With HSE06+D3(BJ), we obtain for HfZrSnSe6 (P312) (-1% biaxial strain in the (0001) plane) a calculated bandgap of 0.38 eV.

Calculations on Mg₂CdPd₃Zn₂ (Immm) with SevenNet-0 (machine-learned potential) yield a ΔEf of -0.52 eV per atom.

With PBEsol, we obtain for K₂I₃Br (C2/m) (remark: doubtful) a harmonic average of the effective mass of holes over crystal directions of 1.642 m_0.

With PBEsol, we obtain for KNa₂TlBr₃Cl (Pm) a shear modulus (VRH average) of 9.53 GPa, a Hill Young's modulus EH of 24.68 GPa, a highest phonon frequency at q = 0 for the cell used in the calculation of 170.9 cm^-1, a mixing energy relative to KNa₂TlCl₄ and KNa₂TlBr₄ in the P2/m structure of 4.263 meV/atom, a Poisson's ratio (Voigt–Reuss–Hill average) of 0.294 and a polycrystalline longitudinal sound velocity of 2.867 km/s.

Calculations on MoAlB MAB phase with r2SCAN+SOC yield a mean density of states in a window of roughly ±0.2 eV centred on EF of 0.214 states/eV per atom.

Calculations on Cd₂Ag₃ (Immm) with PET-OMat-S (machine-learned potential) yield a V/N of 19.1 Å3/atom.

With TPSSh, we obtain for PbHg₄S₄Se (R3m) (on the lattice of CdHg4S4Se) a calculated bandgap of 0.63 eV.

With PBEsol, we obtain for Mg₂Cd₃S₄Se (R3m) (-0.75% biaxial strain in the (10-10) plane) a strain-induced change in total energy of 0.668 meV/atom and an avg. in-plane stress (+ = tension) of -0.583 GPa.

Calculations on KBe₄As₃ (P4/mmm) with GAM yield a V/N of 17.7 Å3/atom.

With PBEsol, we obtain for MgZr2Zn (P4mm) a lowest optical-branch frequency at the BZ center (negative for an imaginary mode) of 100.6 cm^-1, an e-ph resistivity at room temperature (I ∥ ab) of 35.33 uOhm cm, a ρph(300 K) along c of 81.64 uOhm cm, a λ of 0.617 and an electronic mean free path at room temperature of 3.662 nm.

Calculations on GaAl₄P₂N₃ (C2) with r2SCAN+D3(BJ) (remark: doubtful: it includes the strain energy of another functional's geometry) yield a ΔEf of -0.97 eV per atom.

With LDA, we obtain for K₂TeS₃ (potassium thiotellurite) (Cc) a V/N of 27.9 Å3/atom. Experimentally, K2TeS3 (P21/c) has a volume of 31.75 Å³/atom (293 K, diffraction).

With PET-OMat-S (machine-learned potential), we obtain for Mg₂Ge₃ (Pnnm) a shear modulus (VRH average) of 7.32 GPa, a Hill Young's modulus EH of 20.94 GPa, a Poisson's ratio (Voigt–Reuss–Hill average) of 0.430, a polycrystalline longitudinal sound velocity of 3.779 km/s, a transverse elastic wave velocity in the polycrystal of 1.326 km/s and a Debye temperature (elastic) of 162.0 K.

Calculations on CoNiCu (P3m1) with MACE-MPA-0 (machine-learned potential) (remark: without LO-TO splitting) yield an ω_max(Γ) of 245 cm^-1.

Calculations on TiMo₆ (R3̄m) with PBEsol yield a lowest optical-branch frequency at the BZ center (negative for an imaginary mode) of 174.5 cm^-1.

With r2SCAN, we obtain for Hf₃TiSn₂ (Fmm2) (on the lattice of Hf3TiGe2) a calculated bandgap of 0.00 eV.